Computed values

Rb3K3Zn4Sn3Se13 (space group R3m); r2SCAN+rVV10; modulus of rigidity (G) 8 GPa; tensile modulus 19 GPa
zircon-type yttrium vanadate; DFT-r2SCAN; theoretical band gap Eg 3.33 eV; vs lab value: optical gap = 3.78 eV (at an unstated temperature, by optical absorption, on a single crystal)
Sc2Pd3Sn (space group P-3m1); DFT-r2SCAN; average volume per atom 17.7 Å³ per atom
cubic Tb16FeP15 (space group Im-3m); DFT-PBEsol; ρ 7.13 g/cm3; energy relative to the most stable decomposition products 74 meV atom⁻¹; DOS at the Fermi level 0.21 per eV per atom